According to SevenNet-0 (machine-learned potential), Zr3As4 (I-43d) (-0.8% uniaxial deformation along [001]) has an energy relative to the unstrained cell of 0.410 meV/atom and a uniaxial stress, positive in tension of -0.903 GPa. At the LDA level, Ir3Co4Rh (P4mm) shows a formation energy of 0.0 eV/atom. At the SevenNet-l3i5 (machine-learned potential) level, Mo6WNb2 (C2/m) shows a bulk modulus of 250 GPa. According to r2SCAN, AlGaSc2N4 (P4mm) has a volume of 10 Å³/atom. According to vdW-DF3-opt1, GaRu2W (P4/mmm) (remark: doubtful: it includes the strain energy of another functional's geometry) has a formation energy of -0.2 eV/atom. At the r2SCAN level, Y2SiCrO8 (I-4) (at 2 GPa) shows a lattice constant a of 4.936 Å, a lattice constant c of 11.06 Å, a density of 4.755 g/cm³, a mean distance to the nearest neighbour of 1.772 Å, a shortest distance from Si to its first shell of neighbours of 1.653 Å and a longest distance from Si to its first shell of neighbours of 1.653 Å. According to r2SCAN, GaPd2Ba (R-3m) has a volume of 24 Å³/atom. According to GW (G0W0@PBE), KCN5O2 (Cc) has a calculated band gap of 6.4 eV. At the rev-vdW-DF2 level, ZrV2SnSe8 (P-3m1) (no spin) shows a lattice constant a of 3.596 Å, a lattice constant c of 24.09 Å, a density of 5.806 g/cm³ and a mean distance to the nearest neighbour of 2.608 Å. Measurements on LaBr3 (P63/m) find a volume of 30.98 Å³/atom (diffraction). At the LDA level, lanthanum(III) bromide (R-3) shows a volume of 38 Å³/atom. According to PBEsol, AlInS2 (R-3m) has a formation energy of -0.8 eV/atom. According to HSE06, CrBi4Te7 (C2/m) (-1.6% biaxial strain in the (010) plane) has a magnetic moment of 0.3 μB/atom. At the PBEsol level, Zn4Mg2S5Te (P3) shows a hole mass (harmonic mean over directions) of 0.430 m_e. At the CHGNet 0.3.0 (machine-learned potential) level, Cu3CoNi4O8 (R-3m) shows a volume of 11 Å³/atom. In experiments on TaYN2O (alloy, Pnma) at ambient pressure, the band gap is 2.1 eV (diffuse reflectance). At the TPSS level, TaYN2O (P4mm) (at 10 GPa) shows a calculated band gap of 0.9 eV. According to DD-RSH-CAM, SnMg2SiAs4 (I-4) has a calculated band gap of 1.8 eV. At the r²SCAN+D3(BJ) level, urea (CH4N2O) shows a hole mass (harmonic mean over directions) of 4.781 m_e. According to AM05, Ru6Al5Sn (Cmmm) has a calculated band gap of 0.0 eV. According to HSE06, Zn3Mg2S2Te3 (R3m) (-2% uniaxial deformation along [1-100]) has a volume of 26 Å³/atom. According to HSE06+D3, Mg2SOCl2 (C2) has a density of 2.446 g/cm³, a mean distance to the nearest neighbour of 2.063 Å, a lattice constant a of 6.347 Å, a lattice constant b of 4.077 Å, a lattice constant c of 8.793 Å and a β of the conventional cell of 90.90 °. At the PET-OMat-S (machine-learned potential) level, Ga3Co4Mg (R-3m) (remark: without LO-TO splitting) shows a highest zone-center phonon of 347 cm-1. At the PBEsol level, W2TaC (Cmmm) shows a volume of 14 Å³/atom. According to PBEsol, AlNiTlF6 (P312) (under biaxial strain of +3.6% in the (0001) plane) has an electron effective mass of 4.99 m_e. At the PBEsol level, Zr3Pd3Al2Ga (Amm2) (Amm2 order with 50% unlike pairs) shows a density of states within about 0.4 eV of the Fermi level of 0.518 states/eV per atom and an energy relative to the Amm2 order with 33% unlike pairs of -0.170 meV/atom. According to SevenNet-0 (machine-learned potential), Pt6TaMg (P4/mmm) has an elastic constant C44 of 55.43 GPa, a Poisson's ratio (Hill average) of 0.381, a longitudinal speed of sound in a polycrystal of 3.766 km/s, a transverse speed of sound in a polycrystal of 1.649 km/s and an elastic Debye temperature of 220.9 K. According to r²SCAN+rVV10+SOC, C6F4I2 (P21/c) (under biaxial strain of -1% in the (001) plane) has a calculated smallest direct gap of 3.207 eV. According to r²SCAN+D3(BJ), C14H8Fe2N6O4S4 (P-1) (at 2 GPa) has a magnetic moment of 0.1 μB/atom. According to r2SCAN, Hf2Ti2Cu3 (P3m1) has a calculated band gap of 0.0 eV. At the HSE06 level, Cu5AgNi2 (Pmm2) (-2% uniaxial deformation along [100]) shows a density of states within about 0.2 eV of the Fermi level of 0.311 states/eV per atom, an energy relative to the unstrained cell of 2.104 meV/atom and a uniaxial stress, positive in tension of -2.417 GPa. At the RPA@r²SCAN level, BaO4 (P2/m) shows a formation energy of -1.0 eV/atom. At the r2SCAN level, Sc5Sb3S (P63/mcm) shows a formation energy of -1.3 eV/atom. According to PBEsol, Ca2CN2H2 (P-3m1) has an electron effective mass of 0.83 m_e.